Calculated properties

We ran PBE0 on ZnCdSSe (space group Pmm2, No. 25) ((001)-plane biaxial strain: +1.2%) and found that its calculated smallest direct gap is 2.672 eV. Measurements on Cd0.5Zn0.5S0.5Se0.5 (wurtzite, P63mc) find a band gap of 2.45 eV (film, 300 K, optical transmission).